Fe3Se4 (C2/m) by PBEsol => average DOS within approximately ±0.2 eV of the Fermi level 0.894 states/eV per atom, spin polarisation of the electronic states near the Fermi level -20.46 %, largest local spin magnetic moment μ_spin 1.169 μ_B [experiment: ordered moment 2.89 μB (monoclinic Cr3S4 type, powder, for Fe, 4.2 K, neutron diffraction)]
Zr3SSe3Te2 (P3m1), +2.4% biaxial strain in the (0001) plane by LDA => average DOS within approximately ±0.2 eV of the Fermi level 0.209 states/eV per atom
ordered Si0.5Ge0.5 (P3m1) by PET-OMat-S (machine-learned potential) => B0 73 GPa
CoRuCu16 intermetallic (C2/m) by PBEsol => average DOS within approximately ±0.4 eV of the Fermi level 0.683 states/eV per atom, spin polarisation of the electronic states near the Fermi level -29.67 %, largest local spin magnetic moment μ_spin 1.373 μ_B
BiZnPTe (R-3m), +0.5% biaxial strain in the (0001) plane by HSE06+D3 => computed Eg (direct) 0.969 eV
FePd4Zn intermetallic (P4/mmm), +2.4% shear deformation between [110] and [001] by r²SCAN (remark: not the ground state) => average DOS within approximately ±0.4 eV of the Fermi level 0.522 states/eV per atom, largest local spin magnetic moment μ_spin 3.386 μ_B
Si13C (Imm2) by PBEsol => mean atomic volume 18.4 Å³ per atom
WMo2TaO8 (P2/m), +1.12% shear strain between [100] and [001] by HSE06 => computed bandgap energy 0.00 eV
MgSc2Zr intermetallic (P4/mmm) by SevenNet-l3i5 (machine-learned potential) (remark: doubtful: it relaxed to a cell whose proportions differ from the given one's by over 8%) => arithmetic mean of the Voigt and Reuss shear moduli 16.60 GPa, Young's modulus E in the Hill approximation 44.24 GPa, c11 71.00 GPa, c12 27.33 GPa, c13 32.35 GPa, c33 70.99 GPa
LaY4 intermetallic (Cmmm) by rVV10 (remark: doubtful: it includes the strain energy of another functional's geometry) => energy difference ΔE with respect to the R-3m phase 12.33 meV per atom
Cr2PdTe6 (chromium palladium telluride) (P-31m), 2 GPa by LDA => net spin moment 0.55 μB/atom
Ga4AlN2As3 (R3m), under biaxial strain of +2% in the (0001) plane by LDA => average DOS within approximately ±0.2 eV of the Fermi level 0.070 states/eV per atom
Hg2Zn3Se2STe2 (P1), P1-ordered, unlike-pair fraction 59% by HSE06 => computed bandgap energy 0.95 eV
Cs2Ag2HfS4 (C222), on the lattice of Cs2Na2HfS4 by r²SCAN => electron effective mass 0.39 m_e
PbTa7O9 (P4/mmm) by HSE06 => B0 240 GPa
Ni2AgSn intermetallic (Ama2) by HSE06 => average DOS within approximately ±0.2 eV of the Fermi level 0.404 states/eV per atom
AgRhSe2 (silver rhodium selenide) (R-3m) by r²SCAN => density ρ 7.873 g cm⁻³, ⟨dNN⟩ 2.610 Å, cell parameter a 3.679 Å, avg. NN distance at the Ag site (6 neighbors) 2.899 Å
åkermanite (dicalcium magnesium disilicate) by r²SCAN => computed Eg (direct) 5.668 eV
VCu3 (P63/mmc) by HISS (remark: not the ground state) => c13 53.15 GPa, c33 205.4 GPa, c44 36.98 GPa, largest local spin magnetic moment μ_spin 2.506 μ_B, VRH Poisson's ratio 0.316, polycrystalline longitudinal sound velocity 4.759 km/s
Hf3TaS2Te5Se (Pm), under biaxial strain of +1.5% in the (010) plane by HSE06+D3(BJ) => average DOS within approximately ±0.4 eV of the Fermi level 0.292 states/eV per atom, strain energy per atom 3.158 meV per atom, average of the two in-plane principal stresses (tension taken as positive) 1.277 GPa
PtZr3S6Se2 (R-3m) by vdW-DF2 => arithmetic mean of the Voigt and Reuss shear moduli 21.91 GPa, Young's modulus E in the Hill approximation 55.39 GPa, c11 73.17 GPa, c12 23.40 GPa, c13 21.22 GPa
C4Cl6Ge2O4Ru (P21/c) by r2SCAN+rVV10 => computed Eg (direct) 3.617 eV
CuGaP2Se6 (P-31c) by rev-vdW-DF2 => mean atomic volume 22.4 Å³ per atom
LaIrAs (lanthanum iridium arsenide) (I41md) by r²SCAN => cell parameter a 4.220 Å, c-axis lattice parameter 14.94 Å, density ρ 10.14 g cm⁻³, ⟨dNN⟩ 2.710 Å, shortest La–neighbor distance in the first coordination shell 3.208 Å, longest La–X distance (X = first-shell neighbor) 3.314 Å